Calculated properties

formula & space group & case & experiment & theory & result \\
\hline
CdAl2S4 & P-3m1 & - & CdAl2S4 (tetragonal, I-4): density 3.062 g/cm³ (calculated from X-ray cell) & r²SCAN+rVV10 & density 3.27 g/cm³; energy above competing phases 90 meV/atom; cohesive energy 4.08 eV/atom \\
Ac2O3 & P-3m1 & - & density 9.19 g/cm³ (hexagonal, 293 K) & DFT (r2SCAN) & density 9.09 g/cm³; cohesive energy 6.70 eV/atom \\
Ra2P2S6 & P-1, triclinic & non-spin-polarized & - & r²SCAN+rVV10 & density 4.51 g/cm³; cohesive energy 4.26 eV/atom \\
ordered CaTe0.5S0.5 & P63/mmc, hexagonal & - & - & r²SCAN+rVV10 & density 3.66 g/cm³; energy above competing phases 62 meV/atom; cohesive energy 4.65 eV/atom \\
3C-carborundum & - & - & density 3.2 g/cm³ (cubic, 298 K), cohesive energy 6.48 eV per atom (with the zero-point energy taken out) & DFT (r2SCAN) & density 3.22 g/cm³; energy above competing phases -294 meV/atom; cohesive energy 6.44 eV/atom \\
Hf2O3(OH)2 & P21/c, monoclinic & - & - & DFT (r2SCAN) & density 8.31 g/cm³; cohesive energy 6.35 eV/atom \\
Ni6Pd5Ge6 & Amm2, orthorhombic & - & - & DFT (r2SCAN) & density 9.31 g/cm³; energy above competing phases 72 meV/atom; cohesive energy 4.56 eV/atom; states at Fermi level 0.27 per eV per atom \\
Ba8SiO6 & I4/mmm, tetragonal & - & - & DFT (r2SCAN) & density 5.41 g/cm³; energy above competing phases 33 meV/atom; cohesive energy 4.81 eV/atom \\
ScZrW2MoC5 & Pm & - & - & DFT (r2SCAN) & density 9.91 g/cm³; energy above competing phases 21 meV/atom; cohesive energy 7.37 eV/atom; states at Fermi level 0.37 per eV per atom \\
aluminium chromate & Pbcn, orthorhombic & - & - & DFT (r2SCAN) & density 2.90 g/cm³; energy above competing phases -48 meV/atom; cohesive energy 5.25 eV/atom \\
Hf2TiGe2 & P4/mbm & - & - & DFT (r2SCAN) & density 10.17 g/cm³; energy above competing phases 43 meV/atom; cohesive energy 5.79 eV/atom; states at Fermi level 0.31 per eV per atom \\
Ti2PSe2 & R-3m, rhombohedral & - & - & DFT (r2SCAN) & density 4.75 g/cm³; cohesive energy 4.84 eV/atom; states at Fermi level 0.482 per eV per atom \\
Ag2Hg4Ni3F30 & R-3 & - & - & r²SCAN+rVV10 & density 5.94 g/cm³; energy above competing phases 10 meV/atom; cohesive energy 2.74 eV/atom \\
Lu4O2NH5 & P-42m, tetragonal & - & - & DFT (r2SCAN) & density 9.08 g/cm³; energy above competing phases 58 meV/atom; cohesive energy 5.04 eV/atom \\
ZnAl31As31Po & R3m & - & - & r²SCANh & density 3.87 g/cm³; energy above competing phases 18 meV/atom \\
Tm5Te8 & R-3m, rhombohedral & - & - & r²SCAN+rVV10 & density 7.14 g/cm³; energy above competing phases 63 meV/atom; states at Fermi level 0.34 per eV per atom \\
Mo2Ru5Zn3 & Cmcm & - & - & DFT (r2SCAN) & density 10.60 g/cm³; energy above competing phases 92 meV/atom; cohesive energy 4.74 eV/atom; states at Fermi level 0.68 per eV per atom \\
Sc5Zr7Ni8Cu4Sn12 & Cm & - & - & DFT (r2SCAN) & density 7.19 g/cm³; cohesive energy 4.90 eV/atom; states at Fermi level 0.206 per eV per atom \\
NaNbO3 & Pnma & - & NaNbO3 (natroniobite): density 4.4 g/cm³ (natural mineral) & DFT (r2SCAN) & density 4.66 g/cm³; energy above competing phases 7 meV/atom; cohesive energy 5.93 eV/atom \\
CsTaP2 & C2/c & - & - & DFT (r2SCAN) & density 4.29 g/cm³; energy above competing phases 295 meV/atom; cohesive energy 4.34 eV/atom \\
ordered Ba0.75Sr0.25ThO3 & R3c, rhombohedral & - & - & DFT (r2SCAN) & density 7.41 g/cm³; energy above competing phases 41 meV/atom; cohesive energy 6.90 eV/atom \\
MoPt2-type WPt2 & - & - & - & DFT-PBEsol & density 21.23 g/cm³; energy above competing phases -78 meV/atom; states at Fermi level 0.56 per eV per atom \\
TlCu4Ni2Se4 & C2/m, monoclinic & - & - & DFT (r2SCAN) & density 7.28 g/cm³; cohesive energy 3.53 eV/atom; states at Fermi level 0.229 per eV per atom \\
Ba3Ru2O6(O2)3 & C2/m, monoclinic & - & - & DFT (r2SCAN) & density 4.49 g/cm³; cohesive energy 4.63 eV/atom \\